First-principles data

r²SCAN+D3(BJ) predicts that trigonal BaSi2 ((11-20) plane strained biaxially by +1.5%, remaining dimensions unchanged) has a density of states within about 0.2 eV of the Fermi level of 0.266 states/eV per atom and a mean Fermi velocity of 5.710 10⁵ m/s.
GGA-PBEsol gives Mg3Zr2Hf (space group I4/mmm) (-1% (110) biaxial strain) a calculated band gap of 0.00 eV.
TASK predicts that Ni2GeSi (space group P4/nmm) (-3% biaxial strain in the (001) plane) (remark: doubtful) has a density of states within about 0.2 eV of the Fermi level of 0.266 states/eV per atom.
Experiment gives PtFe (P4/mmm) an ordered moment of 2.8 μB (for Fe, by neutron diffraction, on a bulk sample). SCAN gives PtFe (space group Pm-3m) (remark: not the ground state) a density of states within about 0.2 eV of the Fermi level of 1.050 states/eV per atom, a mean Fermi velocity of 3.912 10⁵ m/s, a spin polarisation near the Fermi level of -71.44 % and a largest spin moment on one atom of 3.230 μB.
r²SCAN+D3(BJ) gives C4H4I2ZnN2 (space group C2/c) a volume of 14.8 Å³ per atom.
GGA-PBEsol gives ScLiO2 (space group R-3m) (remark: doubtful: the cell is unstable against strain in DFT) an elastic constant C11 of 226.4 GPa, an elastic constant C12 of 63.29 GPa, an elastic constant C13 of 48.18 GPa, an elastic constant C33 of 295.0 GPa and an elastic constant C44 of -14.29 GPa.
r²SCAN gives WSnO5 (space group C2) (+3% strain along [010], no Poisson relaxation) an electron effective mass of 1.47 electron masses.
HSE06 gives Eu2SnSeTe2 (space group Immm) a magnetic moment of 2.33 μB per atom.
GGA-PBEsol predicts that AuRbCs4O2Te (space group P4/mmm) (in the unit cell of Cs4RbAuO2Se) has a bulk modulus of 25 GPa.
r²SCAN gives ZnMgSi (space group P63/mmc) a volume of 17.8 Å³ per atom.
r²SCAN predicts that Ni4TiZrHfAs3P (space group Pm) (+1% (001) biaxial strain) has a calculated band gap of 0.00 eV.
GGA-PBEsol gives Sn6SSe2Te3 (space group C2/m) a formation energy of -0.36 eV per atom.
MACE-MPA-0 (machine-learned potential) gives C12H10CuN12 (space group P-1) (remark: doubtful: it includes the strain energy of another functional's geometry) a formation energy of -0.01 eV per atom.
As measured, unstrained Na2FeC5N6H4O3 (Pnnm) has an optical gap of 2.45 eV (single crystal, along a, 100 K, polarized absorption). HSE06 gives Na2FeC5N6H4O3 (space group Pnnm) (-1% (001) biaxial strain) a calculated band gap of 4.03 eV.
GGA-PBEsol predicts that GaLiTl2F6 (space group Fm-3m) has a volume of 13.7 Å³ per atom.
vdW-DF2 gives C10H10Cl2CdN6O2 (space group P-1) (remark: doubtful) an electron effective mass of 4.46 electron masses.
r²SCAN+rVV10 gives SnZn6SSe6 (space group R3m) an electron effective mass of 0.15 electron masses.
SCAN+rVV10 gives W3TaS7Te (space group P3m1) a volume of 19.2 Å³ per atom.
MS1 gives Ta5Pd2 (space group I4/mmm) a density of states within about 0.2 eV of the Fermi level of 0.821 states/eV per atom.
GGA-PBEsol predicts that Zr4Si4Te2SeS (space group Aem2) has a volume of 19.3 Å³ per atom.
GGA-PBEsol predicts that AlCoNbLi (space group P4/nmm) has a density of states within about 0.4 eV of the Fermi level of 0.690 states/eV per atom and an energy relative to the F-43m order of 235.9 meV/atom.
LDA predicts that Ag2InGaO4 (space group P-3m1) has a volume of 12.9 Å³ per atom.
LAK gives ScMgNO (space group Pbcm) (at 3 gigapascals) (remark: doubtful) a hole mass (harmonic mean over directions) of 0.528 m_e.
r²SCAN gives Ni4VMg3 (space group R-3m) (in the unit cell of Mg3VRh4) a mean distance to the nearest neighbour of 2.501 Å and a mean distance from the Ni site to its 14 nearest neighbours of 2.832 Å.
r²SCAN predicts that Ti4Ir2Si3Ge (space group Amm2) has a volume of 14.8 Å³ per atom.
GFN1-xTB (tight binding) predicts that SiGe (space group P-4m2) has a volume of 23.1 Å³ per atom.
r²SCAN gives Ni3Ta4 (space group P6/mmm) a bulk modulus of 226 GPa.
GGA-PBEsol gives CrB-type VB (uniaxial strain ε = -2.25% along [100]) a density of states within about 0.2 eV of the Fermi level of 0.307 states/eV per atom, a mean Fermi velocity of 4.160 10⁵ m/s, an energy relative to the unstrained cell of 6.907 meV/atom and a uniaxial stress, positive in tension of -10.86 GPa.
LDA predicts that InAlZnS2Te2 (space group C2) (remark: doubtful) has a hole mass (harmonic mean over directions) of 0.314 m_e.
r²SCAN gives NaSbS2 (space group C2/m) (+3% biaxial strain in the (001) plane) a longest distance from Sb to its first shell of neighbours of 3.030 Å and a strain normal to the (001) plane of -1.281 %.
r²SCAN+rVV10 predicts that Al4Ni2PtW (space group R3m) (uniaxial strain ε = +1.5% along [11-20]) has a volume of 13.3 Å³ per atom.
GGA-PBEsol gives Sb2TeO6 (space group Aea2) an electron effective mass of 0.76 electron masses.